{"formula": "TiCoCuZn", "sg": "F-43m", "xc": "DFT (PBEsol)", "elastic constant C12 [GPa]": 156.5, "elastic constant C44 [GPa]": 90.85, "largest spin moment on one atom [μB]": 0.217, "Poisson's ratio (Hill average)": 0.367, "longitudinal speed of sound in a polycrystal [km/s]": 5.458, "transverse speed of sound in a polycrystal [km/s]": 2.505}
{"formula": "sodium metaantimonate", "sg": "No. 63", "xc": "MACE-MPA-0+D3(BJ) (machine-learned potential)", "lowest optical phonon at the zone centre (negative if imaginary) [cm⁻¹]": -94.58}
{"formula": "rock salt thallium monochloride", "sg": "No. 225", "xc": "GAM", "mean electronic relative permittivity": 3.775, "long-wavelength refractive index (mean over directions)": 1.943, "birefringence (extraordinary less ordinary index)": 0.000, "lab value": "TlCl (Pm-3m): electronic permittivity = 5.1 (table mostly at 300 K), refractive index = 2.198 (at 750 nm, 298 K)"}
{"formula": "palladium silicide Pd2Si3", "sg": "No. 116", "xc": "PET-OMat-S (machine-learned potential)", "remark": "without LO-TO splitting", "top optical phonon [cm⁻¹]": 381}
{"formula": "Hg4Zn4Se7Te", "sg": "No. 156", "xc": "r2SCAN0", "calculated smallest direct gap [eV]": 0.627}
{"formula": "uranium gold silicide UAu2Si2", "sg": "No. 139", "xc": "DFT (PBEsol)", "reflectance at 589 nm [%]": 53.50, "refractive index at 589 nm": 3.652, "extinction coefficient at 589 nm": 3.127, "refractive index at 193 nm": 1.524, "extinction coefficient at 193 nm": 2.325}
{"formula": "palladium platinum nickel boride PdPtNi4B2", "sg": "No. 38", "case": "-0.8% biaxial strain in the (001) plane", "xc": "OFR2", "density of states within about 0.2 eV of the Fermi level [states/eV per atom]": 0.649}
{"formula": "Ta-Ru-Pt compound Ta2RuPt", "sg": "No. 65", "case": "+1.6% uniaxial strain along [001], other dimensions held", "xc": "PBEsol+DMFT", "largest lasting moment of a d shell in the paramagnet [μB]": 0.000, "largest instantaneous moment of a d shell [μB]": 1.489, "mass enhancement of the quasiparticles": 1.026}
{"formula": "palladium gold telluride Pd2AuTe6", "sg": "No. 162", "case": "P-31m order with 33% unlike pairs", "xc": "r2SCAN+SOC", "density of states within about 0.4 eV of the Fermi level [states/eV per atom]": 0.518}
{"formula": "chalcopyrite CuGaS2", "sg": "I-42d", "case": "+0.75% uniaxial strain along [100]", "xc": "r2SCAN meta-GGA", "volume [Å³ per atom]": 18.6, "lab value": "unstrained CuGaS2 (I-42d): volume = 18.72 Å³/atom (diffraction)"}
{"formula": "palladium lead bromide PdPbBr6", "sg": "No. 166", "xc": "BEEF-vdW", "remark": "doubtful: the gap is so narrow that the bands may be inverted", "mean electron mass [electron masses]": 0.22}
{"formula": "La2NSeF", "sg": "No. 12", "xc": "DFT (PBEsol)", "energy of formation [eV per atom]": -2.47}
{"formula": "strontium tantalum oxide Sr6TaO8", "sg": "No. 225", "xc": "DFT (PBEsol)", "energy of formation [eV per atom]": -2.85}
{"formula": "CaCuAs", "sg": "P-6m2", "xc": "PET-OMAD-S (machine-learned potential)", "energy of formation [eV per atom]": -0.78}
{"formula": "SnGeO3", "sg": "No. 148", "case": "+1% uniaxial strain along [11-20]", "xc": "DFT-LDA", "calculated band gap [eV]": 2.04}
{"formula": "RaSrSTe", "sg": "No. 160", "xc": "r2SCAN meta-GGA", "elastic constant C13 [GPa]": 26.58, "elastic constant C33 [GPa]": 61.43, "elastic constant C44 [GPa]": 29.48, "Poisson's ratio (Hill average)": 0.255, "longitudinal speed of sound in a polycrystal [km/s]": 3.526, "transverse speed of sound in a polycrystal [km/s]": 2.021}